Computed values

1. Pd$_2$LaB$_2$C (I4/mmm): DFT (PBE) formation energy from the elements -0.52 eV per atom
2. TiBiBO$_5$ (P2$_1$/c): r2SCAN meta-GGA volume 11.3 Å^3/atom
3. Be$_2$CuBS$_4$ (Pna2$_1$): HSE06 hybrid DFT theoretical energy gap 3.28 eV
4. Rb2BiReO6 (R3m): HSE06 hybrid DFT theoretical minimum vertical gap between the valence and conduction bands 3.84 eV
5. LuNaKF$_5$ (C222$_1$): r²SCAN+rVV10 energy relative to competing phases 29 meV atom⁻¹
6. GaZn$_2$SbO$_6$ (R3): r2SCAN meta-GGA CBM effective mass 0.25 m₀
7. ZrCl$_3$ (P6$_3$/mcm): r²SCAN+rVV10 lowest zone-center optical phonon frequency -362 cm⁻¹, highest zone-centre vibrational wavenumber excluding the longitudinal-optical (LO) shift 324 cm⁻¹
8. NaAsTe$_2$ (P2$_1$), gap: HSE06, wavelength: 1550, thickness: 500: r²SCAN with spin-orbit coupling, by independent particles and with the shift to HSE06's gap, where absorption reaches 1 per μm (remark: by direct transitions alone, 0.20 eV above the indirect gap) E(α = 1 μm⁻¹) with SOC 1.48 eV
9. RhTbO$_3$ (Pnma): r2SCAN meta-GGA bulk modulus B 209 GPa
10. Ru6ThGdB4 (Pmmm): r2SCAN meta-GGA theoretical density 10.78 g/cm³, energy relative to competing phases 22 meV atom⁻¹, E$_{coh}$ per atom 6.55 eV per atom, total density of states (TDOS) at E$_F$ 0.65 per eV per atom
11. sulvanite (VCu$_3$S$_4$): r²SCAN+rVV10 formation energy from the elements -0.70 eV per atom
12. GaCuCaBa (Amm2): r2SCAN meta-GGA volume 30.4 Å^3/atom
13. YCaLiN$_2$ (P3m1): GW (G0W0 from r²SCAN) theoretical energy gap 3.77 eV
14. NbSeI (F$\bar{4}$3m): optB86b-vdW (remark: the magnetic order is undecided) largest atom-resolved magnetic moment 0.38 μB, magnetization 0.07 T, energetic preference for ferromagnetism over the lowest-lying alternative ordering 0.0 meV per magnetic atom
15. SnICl (Pnma): r²SCAN+rVV10 volume 31.6 Å^3/atom
16. Al$_2$Ba$_3$Ge$_2$ (Immm): DFT (PBEsol) electron-phonon resistivity at 300 K 102.6 micro-ohm cm
17. ThYS$_4$Br (Pmm2): r2SCAN meta-GGA DOS effective mass of electrons m$_{de}$ 2.32 m₀, m*$_e$ along the lightest axis 0.25 m₀, maximum directional electron effective mass 16.42 m₀, energy separation to the next conduction band at the CBM 0.32 eV, DOS effective mass m$_d$* for holes 4.17 m₀, effective hole mass m$_h$* along the direction of smallest mass 0.84 m₀
18. Ca$_3$GeN (Pm$\bar{3}$m): DFT (PBEsol) theoretical density 3.20 g/cm³, total density of states (TDOS) at E$_F$ 0.86 per eV per atom
19. Ta$_2$Si (I4/mcm): r2SCAN meta-GGA formation energy from the elements -0.60 eV per atom; vs expt.: formation enthalpy -29.3 kcal/mol, or -0.424 eV/atom (298 K)
20. CuRb$_3$Si$_4$ (Pmmn): r²SCAN+rVV10 volume 30.0 Å^3/atom
21. beta-BiAgSe$_2$: r2SCAN meta-GGA hole effective mass in the heaviest direction 0.323 m₀, energy separation between the highest and second-highest valence bands at the VBM k-point 0.58 eV, conduction-band complexity factor 1.4
22. Sr2HgS3 (C2/m), element: Sr: r²SCAN, harmonic frequency of the lowest-lying optic mode at the Brillouin-zone centre calculated with r2SCAN (negative when imaginary) 51 cm⁻¹, r2SCAN frequency of the highest-lying Γ phonon before the LO-TO correction 382 cm⁻¹, DFT (r2SCAN) frequency of the lowest-lying period-doubling lattice mode (imaginary taken as negative) 8 cm⁻¹, largest imaginary phonon frequency (r2SCAN, given as negative, 0 if none) 0 cm⁻¹, highest lattice vibrational frequency from the r2SCAN meta-GGA 408 cm⁻¹, first moment of the normalized r2SCAN phonon density of states 155 cm⁻¹
23. InSi2SCl (P3m1), temperature: 300, bands: hse06, carriers: electrons, doping: 19: perturbation theory (r²SCAN) ion-clamped dielectric constant passed to AMSET 6.1
24. ZrNb2 (I4/mmm): isotropic Eliashberg theory in PBEsol superconducting T$_c$ within the isotropic approximation to Eliashberg theory 15.6 K; vs expt.: ZrNb2 (Im-3m): superconducting temperature 10.8 K
25. AlGaSb$_2$ (P$\bar{4}$m2): HSE06 hybrid DFT magnetic moment 0.00 Bohr magnetons per atom
26. Sr4InGe3 (Pmm2): phonons alone in r²SCAN, at 300 K electron MFP at 300 K from r²SCAN 13.1 nm
27. VTaO$_5$ (Cmcm): DFT-LDA theoretical density 4.52 g/cm³
28. TiO$_5$S (Pnma): r2SCAN meta-GGA volume 12.2 Å^3/atom; vs expt.: volume 12.95 Å³/atom (298 K, diffraction)
29. NbAgO$_3$ (R$\bar{3}$): r²SCAN+rVV10 theoretical energy gap 2.66 eV; vs expt.: NbAgO3 (phase not stated): band gap 2.9 eV
30. BeLuKS$_3$ (Cmcm): r²SCAN+rVV10 magnetic moment 0.00 Bohr magnetons per atom
31. Hg5O (R-3m): r²SCAN+rVV10 hyperbolic bandwidth 0.54 eV, chroma C* 11, CIE L* 76, red–green coordinate a* -6, b* -9, lowest of the three principal plasma energies 4.59 eV
32. Cs$_2$NH$_2$F (Cm): the Bethe-Salpeter equation (on r²SCAN's bands) BSE-calculated electron–hole binding energy of the lowest-lying spin-singlet exciton 1.263 eV, energy offset ΔE of the lowest optically bright exciton from the lowest singlet state 0.000 meV, total oscillator strength per unit volume of the lowest-energy bright exciton 0.30 per nm³, lowest bright exciton oscillator strength for optimally polarised light 0.9 per nm³, exciton singlet–triplet splitting 379.5 meV